[HSE06 hybrid DFT] B6Ba4Ca3MgN12Na2 (Cm, No. 8): theoretical bandgap = 3.48 eV
[DD-r²SCANH with spin-orbit coupling] ZnGa2SnN4 (Pc): theoretical bandgap = 2.47 eV
[HSE06 hybrid DFT] AlCuTe2 (P-3m1, No. 164) (remark: without spin-orbit coupling): theoretical bandgap = 0.09 eV; vs observed: AlCuTe2 (I-42d): band gap 2.06 eV
[r²SCAN+rVV10] Ni2SnSb (P-6m2): theoretical bandgap = 0.00 eV